DFT results

SrCuP [P63/mmc], in the CaCuP lattice; PW91 (remark: doubtful); density of states within about 0.2 eV of the Fermi level 0.056 states/eV per atom
MgCd2Te3 [P3m1]; PET-OMAD-S (machine-learned potential); volume 33.9 Å³ per atom
LiPN2 [I-42d], +2% strain along the [100] axis, no transverse cell relaxation; MACE-MPA-0 (machine-learned potential); energy relative to the unstrained cell 2.951 meV/atom; uniaxial stress, positive in tension 4.952 GPa
alpha-germanium; DFT (PBEsol) (remark: without LO-TO splitting); highest zone-center phonon frequency 286 cm⁻¹ [experiment: highest zone-centre phonon 301 cm⁻¹ (diamond type, Raman scattering)]
rock-salt NbC [Fm-3m]; DFT (PBEsol); lattice constant a 4.448 Å; density 7.919 g/cm³; mean distance to the nearest neighbour 2.224 Å; mean distance from Nb to its 6 nearest neighbours 2.224 Å [experiment: a = 4.461 Å (γ, fcc (rock-salt)), density 7.8 g/cm³ (298 K)]
delafossite silver indium oxide; DFT (PBEsol); bulk modulus 125 GPa
CdI2-type palladium ditelluride, (0001)-plane biaxial strain: +1.6%; DFT (PBEsol); strain normal to the (0001) plane -1.806 %
B2 RuTi [Pm-3m]; MACE-MPA-0 (machine-learned potential); volume 14.6 Å³ per atom [experiment: volume 14.42 Å³/atom (diffraction)]